Relaxed structures from a DFT study of interstitial Au in MoSe2 (P63/mmc)

They can include metastable forms and reference structures, such as a clean host or a free molecule. Learned potentials proposed many of the starting structures, and made any amorphous part.

A periodic cell (AuMo18Se36, charge +1), relaxed in HSE06:
55
Lattice="9.916 0 0 4.958 8.5875 0 0 0 13.0926" pbc="T T T"
Au 3.289 1.856 0.375
Se 1.477 0.819 1.765
Se 5.126 0.832 1.762
Se 8.261 0.926 1.764
Se 6.623 3.789 1.761
Se 9.91 3.786 1.757
Se 3.313 3.967 1.761
Se 4.962 6.638 1.763
Se 8.264 6.638 1.757
Se 11.568 6.643 1.758
Mo 3.297 1.865 3.29
Mo 6.632 1.889 3.414
Mo 9.882 1.885 3.414
Mo 4.982 4.743 3.412
Mo 8.266 4.737 3.394
Mo 11.543 4.748 3.405
Mo 6.604 7.561 3.413
Mo 9.916 7.566 3.405
Mo 13.216 7.593 3.399
Se 1.684 0.936 4.986
Se 4.925 0.936 4.983
Se 8.259 0.913 5.049
Se 3.304 3.742 4.982
Se 6.628 3.792 5.046
Se 9.91 3.789 5.043
Se 4.952 6.641 5.048
Se 8.267 6.638 5.043
Se 11.571 6.643 5.045
Se 3.307 1.91 8.079
Se 6.639 1.92 8.075
Se 9.888 1.915 8.075
Se 4.981 4.787 8.076
Se 8.266 4.773 8.118
Se 11.548 4.788 8.074
Se 6.602 7.606 8.074
Se 9.922 7.606 8.072
Se 13.219 7.631 8.115
Mo 1.604 0.927 9.677
Mo 5.017 0.925 9.679
Mo 8.267 0.969 9.735
Mo 6.606 3.815 9.735
Mo 9.934 3.812 9.734
Mo 3.309 3.885 9.682
Mo 4.973 6.675 9.735
Mo 8.268 6.7 9.732
Mo 11.558 6.674 9.733
Se 3.305 1.907 11.141
Se 6.603 1.898 11.364
Se 9.924 1.896 11.363
Se 4.948 4.77 11.365
Se 8.266 4.773 11.364
Se 11.578 4.772 11.367
Se 6.604 7.646 11.363
Se 9.922 7.642 11.365
Se 13.218 7.63 11.365

A periodic cell (AuMo18Se36, net moment 1 μB), relaxed in HSE06:
55
Lattice="9.916 0 0 4.958 8.5875 0 0 0 13.0926" pbc="T T T"
Se 9.916 3.814 1.743
Se 8.256 6.687 1.743
Se 11.575 6.687 1.745
Se 1.684 0.976 1.796
Se 4.963 0.973 1.757
Se 8.235 0.975 1.799
Se 3.321 3.817 1.758
Se 6.598 3.815 1.763
Se 4.957 6.654 1.797
Mo 3.328 1.923 3.419
Mo 6.587 1.921 3.425
Mo 9.914 1.917 3.404
Mo 4.955 4.749 3.425
Mo 8.26 4.771 3.378
Mo 11.568 4.766 3.377
Mo 6.616 7.632 3.405
Mo 9.909 7.638 3.377
Mo 13.209 7.63 3.408
Se 4.959 0.944 5.041
Se 1.661 0.963 5.032
Se 8.262 0.962 5.036
Se 3.296 3.827 5.042
Se 6.623 3.829 5.043
Se 9.917 3.831 5.014
Se 4.96 6.681 5.036
Se 8.275 6.677 5.015
Se 11.554 6.674 5.014
Se 8.25 4.759 8.043
Se 11.577 4.76 8.044
Se 6.612 7.626 8.05
Se 9.915 7.643 8.045
Se 3.32 1.914 8.072
Se 6.599 1.911 8.07
Se 9.913 1.907 8.05
Se 4.956 4.756 8.072
Se 13.213 7.624 8.054
Mo 4.965 0.949 9.709
Mo 1.665 0.957 9.678
Mo 8.258 0.956 9.681
Mo 3.306 3.822 9.709
Mo 6.614 3.817 9.708
Mo 9.919 3.839 9.661
Mo 4.96 6.671 9.682
Mo 8.287 6.666 9.662
Mo 11.546 6.665 9.667
Se 3.299 1.9 11.341
Se 6.617 1.9 11.343
Se 9.917 1.934 11.289
Se 4.957 4.774 11.343
Se 8.275 4.772 11.323
Se 11.552 4.77 11.328
Se 6.639 7.613 11.287
Se 9.911 7.614 11.329
Se 13.189 7.611 11.29
Au 9.914 -0.001 13.089

A periodic cell (AuMo18Se36, charge -1), relaxed in HSE06:
55
Lattice="9.916 0 0 4.958 8.5875 0 0 0 13.0926" pbc="T T T"
Se 9.915 3.813 1.744
Se 8.255 6.686 1.745
Se 11.571 6.685 1.75
Se 1.695 0.981 1.79
Se 4.965 0.977 1.764
Se 8.229 0.974 1.795
Se 3.329 3.816 1.766
Se 6.59 3.811 1.777
Se 4.952 6.652 1.79
Mo 3.334 1.925 3.438
Mo 6.587 1.922 3.445
Mo 9.915 1.912 3.399
Mo 4.955 4.752 3.447
Mo 8.258 4.768 3.382
Mo 11.57 4.759 3.38
Mo 6.612 7.637 3.4
Mo 9.904 7.642 3.382
Mo 13.211 7.634 3.408
Se 1.658 0.963 5.036
Se 8.268 0.961 5.042
Se 9.917 3.827 5.013
Se 4.962 6.69 5.041
Se 8.271 6.676 5.016
Se 11.551 6.671 5.013
Se 4.96 0.939 5.054
Se 3.296 3.831 5.056
Se 6.623 3.83 5.055
Se 9.911 1.898 8.045
Se 8.25 4.757 8.031
Se 11.578 4.756 8.03
Se 6.605 7.627 8.044
Se 9.913 7.649 8.032
Se 13.216 7.625 8.05
Se 3.322 1.916 8.073
Se 6.603 1.911 8.07
Se 4.957 4.76 8.073
Mo 9.918 3.835 9.64
Mo 8.286 6.666 9.641
Mo 11.539 6.662 9.648
Mo 4.97 0.946 9.704
Mo 1.662 0.954 9.678
Mo 8.261 0.951 9.685
Mo 3.304 3.829 9.706
Mo 6.616 3.819 9.704
Mo 4.958 6.676 9.687
Se 3.302 1.902 11.336
Se 6.619 1.902 11.341
Se 9.922 1.935 11.296
Se 4.958 4.774 11.342
Se 8.283 4.777 11.309
Se 11.545 4.772 11.32
Se 6.645 7.614 11.291
Se 9.909 7.61 11.322
Se 13.178 7.606 11.295
Au 14.87 8.587 13.09

A periodic cell (AuMo18Se36, charge +1), relaxed in DD-RSH-CAM:
55
Lattice="9.916 0 0 4.958 8.5875 0 0 0 13.0926" pbc="T T T"
Au 3.289 1.856 0.37
Se 1.475 0.818 1.772
Se 5.128 0.832 1.768
Se 8.261 0.927 1.765
Se 6.624 3.789 1.762
Se 9.91 3.786 1.759
Se 3.314 3.969 1.766
Se 4.962 6.638 1.764
Se 8.264 6.638 1.758
Se 11.568 6.643 1.759
Mo 3.297 1.865 3.295
Mo 6.633 1.889 3.416
Mo 9.88 1.886 3.417
Mo 4.983 4.744 3.415
Mo 8.266 4.737 3.395
Mo 11.542 4.749 3.407
Mo 6.604 7.559 3.415
Mo 9.917 7.565 3.408
Mo 13.215 7.593 3.401
Se 1.683 0.936 4.989
Se 4.925 0.936 4.986
Se 3.304 3.743 4.986
Se 6.629 3.792 5.049
Se 9.91 3.789 5.047
Se 8.267 6.638 5.046
Se 11.571 6.644 5.048
Se 8.259 0.913 5.052
Se 4.951 6.641 5.051
Se 3.307 1.91 8.073
Se 6.639 1.92 8.072
Se 9.887 1.916 8.072
Se 4.982 4.788 8.073
Se 8.266 4.772 8.116
Se 11.546 4.788 8.07
Se 6.602 7.605 8.071
Se 9.922 7.605 8.069
Se 13.219 7.631 8.113
Mo 1.603 0.926 9.673
Mo 5.018 0.924 9.675
Mo 8.267 0.969 9.734
Mo 6.606 3.815 9.733
Mo 9.934 3.813 9.732
Mo 3.308 3.886 9.678
Mo 4.972 6.676 9.734
Mo 8.268 6.701 9.731
Mo 11.559 6.674 9.731
Se 3.305 1.907 11.128
Se 6.603 1.898 11.362
Se 9.924 1.895 11.361
Se 4.947 4.77 11.364
Se 8.266 4.773 11.364
Se 11.578 4.772 11.366
Se 6.604 7.646 11.361
Se 9.922 7.642 11.364
Se 13.218 7.63 11.365

A periodic cell (AuMo18Se36, net moment 1 μB), relaxed in DD-RSH-CAM:
55
Lattice="9.916 0 0 4.958 8.5875 0 0 0 13.0926" pbc="T T T"
Se 9.916 3.814 1.735
Se 8.256 6.687 1.735
Se 11.574 6.687 1.736
Se 1.688 0.979 1.794
Se 4.962 0.973 1.75
Se 8.23 0.977 1.798
Se 3.32 3.817 1.751
Se 6.598 3.815 1.757
Se 4.957 6.648 1.795
Mo 3.332 1.925 3.419
Mo 6.584 1.923 3.425
Mo 9.915 1.917 3.401
Mo 4.955 4.746 3.425
Mo 8.26 4.772 3.374
Mo 11.57 4.767 3.372
Mo 6.617 7.633 3.401
Mo 9.911 7.64 3.373
Mo 13.211 7.632 3.404
Se 4.957 0.944 5.043
Se 1.66 0.963 5.032
Se 8.261 0.961 5.035
Se 3.296 3.826 5.044
Se 6.623 3.828 5.044
Se 9.917 3.831 5.013
Se 4.96 6.68 5.034
Se 8.274 6.677 5.015
Se 11.554 6.674 5.013
Se 8.251 4.759 8.042
Se 11.578 4.761 8.042
Se 9.915 7.644 8.043
Se 3.32 1.913 8.073
Se 6.599 1.911 8.071
Se 9.914 1.908 8.052
Se 4.957 4.757 8.073
Se 6.613 7.626 8.051
Se 13.214 7.625 8.054
Mo 4.963 0.948 9.714
Mo 1.663 0.955 9.682
Mo 8.257 0.954 9.685
Mo 3.303 3.821 9.714
Mo 6.614 3.816 9.712
Mo 9.918 3.841 9.661
Mo 4.959 6.67 9.685
Mo 8.289 6.664 9.662
Mo 11.542 6.662 9.667
Se 3.299 1.9 11.35
Se 9.917 1.939 11.291
Se 8.275 4.772 11.329
Se 11.553 4.771 11.335
Se 6.643 7.611 11.289
Se 9.911 7.615 11.336
Se 13.186 7.609 11.291
Se 6.618 1.9 11.351
Se 4.958 4.774 11.352
Au 9.913 -0.001 13.09

A periodic cell (AuMo18Se36, charge -1), relaxed in DD-RSH-CAM:
55
Lattice="9.916 0 0 4.958 8.5875 0 0 0 13.0926" pbc="T T T"
Se 9.915 3.814 1.735
Se 8.255 6.686 1.736
Se 11.572 6.685 1.74
Se 1.699 0.984 1.788
Se 4.964 0.976 1.757
Se 8.224 0.977 1.794
Se 3.327 3.815 1.759
Se 6.591 3.811 1.77
Se 4.953 6.645 1.788
Mo 3.337 1.927 3.437
Mo 6.585 1.924 3.443
Mo 9.917 1.913 3.396
Mo 4.956 4.749 3.446
Mo 8.259 4.77 3.377
Mo 11.572 4.76 3.375
Mo 6.614 7.638 3.396
Mo 9.906 7.643 3.377
Mo 13.213 7.635 3.403
Se 1.657 0.962 5.035
Se 8.267 0.961 5.04
Se 9.916 3.828 5.011
Se 4.962 6.688 5.039
Se 8.27 6.676 5.015
Se 11.552 6.672 5.012
Se 4.959 0.938 5.055
Se 3.294 3.83 5.057
Se 6.624 3.83 5.055
Se 9.912 1.899 8.047
Se 8.25 4.758 8.031
Se 11.579 4.757 8.029
Se 6.606 7.627 8.046
Se 9.914 7.65 8.031
Se 3.322 1.916 8.074
Se 6.604 1.912 8.07
Se 4.957 4.76 8.075
Se 13.216 7.625 8.051
Mo 9.918 3.838 9.641
Mo 8.288 6.664 9.643
Mo 11.536 6.66 9.649
Mo 4.968 0.945 9.709
Mo 8.26 0.949 9.689
Mo 1.66 0.952 9.683
Mo 3.302 3.827 9.711
Mo 6.615 3.818 9.709
Mo 4.957 6.675 9.69
Se 3.303 1.903 11.346
Se 9.922 1.942 11.298
Se 8.282 4.776 11.317
Se 11.547 4.772 11.327
Se 6.649 7.611 11.293
Se 9.91 7.612 11.329
Se 13.174 7.603 11.296
Se 6.619 1.902 11.35
Se 4.959 4.774 11.351
Au 14.869 8.586 13.09

A periodic cell (AuMo18Se36, charge +1), relaxed in DD-RSH-CAM with forces of up to 0.14 eV/Å left:
55
Lattice="9.916 0 0 4.958 8.5875 0 0 0 13.0926" pbc="T T T"
Au 13.25 7.661 0.366
Se 1.699 0.983 1.762
Se 4.985 0.979 1.76
Se 8.302 1.166 1.772
Se 3.339 3.831 1.76
Se 6.639 3.836 1.763
Se 9.953 3.833 1.765
Se 5.156 6.61 1.77
Se 11.431 6.6 1.771
Se 8.294 6.705 1.764
Mo 13.242 7.642 3.299
Mo 3.338 1.927 3.397
Mo 6.613 1.938 3.411
Mo 9.971 1.933 3.416
Mo 11.591 4.748 3.417
Mo 4.988 4.754 3.412
Mo 8.288 4.783 3.402
Mo 6.662 7.666 3.416
Mo 9.912 7.662 3.417
Se 8.295 0.937 4.989
Se 1.702 0.982 5.05
Se 4.981 0.977 5.049
Se 3.338 3.827 5.049
Se 4.958 6.717 4.988
Se 11.631 6.716 4.99
Se 6.644 3.836 5.053
Se 9.942 3.835 5.053
Se 8.292 6.692 5.051
Se 3.307 1.909 8.115
Se 6.586 1.925 8.067
Se 9.939 1.925 8.068
Se 4.962 4.74 8.068
Se 11.561 4.742 8.071
Se 8.261 4.768 8.111
Se 6.638 7.644 8.07
Se 9.889 7.639 8.072
Se 13.22 7.631 8.072
Mo 1.65 0.954 9.73
Mo 4.976 0.95 9.731
Mo 8.267 1.027 9.671
Mo 3.311 3.839 9.731
Mo 6.601 3.813 9.728
Mo 9.933 3.814 9.732
Mo 5.019 6.649 9.673
Mo 8.268 6.695 9.733
Mo 11.521 6.652 9.676
Se 13.22 7.632 11.124
Se 3.305 1.906 11.364
Se 6.621 1.906 11.362
Se 9.901 1.903 11.359
Se 4.963 4.777 11.364
Se 8.259 4.765 11.363
Se 11.56 4.778 11.363
Se 6.6 7.621 11.359
Se 9.921 7.619 11.361

A periodic cell (AuMo18Se36, atomic moments summing to 0.9 μB), relaxed in r2SCAN+rVV10:
55
Lattice="9.916 0 0 4.958 8.5875 0 0 0 13.0926" pbc="T T T"
Se 8.265 0.968 1.725
Se 3.303 3.808 1.707
Se 6.623 3.811 1.725
Se 9.902 3.81 1.73
Se 4.962 6.683 1.708
Se 11.559 6.683 1.707
Se 1.616 0.973 1.77
Se 4.991 0.974 1.766
Se 8.26 6.639 1.768
Mo 3.299 1.909 3.393
Mo 6.631 1.918 3.412
Mo 9.885 1.917 3.418
Mo 8.257 4.737 3.418
Mo 4.954 4.76 3.364
Mo 11.561 4.764 3.366
Mo 6.593 7.623 3.398
Mo 9.918 7.626 3.394
Mo 13.211 7.631 3.365
Se 1.648 0.956 5.048
Se 4.962 0.957 5.045
Se 3.304 3.827 5.024
Se 4.942 6.669 5.025
Se 8.263 6.674 5.046
Se 11.577 6.671 5.026
Se 8.261 0.938 5.055
Se 6.598 3.822 5.056
Se 9.927 3.824 5.056
Se 3.306 1.914 8.04
Se 4.97 4.766 8.03
Se 11.557 4.764 8.03
Se 6.606 7.631 8.041
Se 9.92 7.632 8.039
Se 13.223 7.65 8.032
Se 6.627 1.919 8.061
Se 9.907 1.917 8.06
Se 8.265 4.761 8.062
Mo 1.651 0.962 9.692
Mo 4.975 0.965 9.688
Mo 8.274 0.957 9.721
Mo 6.615 3.828 9.722
Mo 9.924 3.824 9.72
Mo 3.312 3.851 9.668
Mo 4.938 6.67 9.674
Mo 8.269 6.679 9.693
Mo 11.599 6.672 9.669
Se 3.308 1.949 11.317
Se 6.577 7.614 11.32
Se 9.952 7.615 11.316
Se 6.606 1.905 11.378
Se 9.926 1.905 11.379
Se 4.945 4.777 11.361
Se 8.265 4.78 11.379
Se 11.582 4.778 11.357
Se 13.219 7.62 11.362
Au 3.305 0.002 13.089
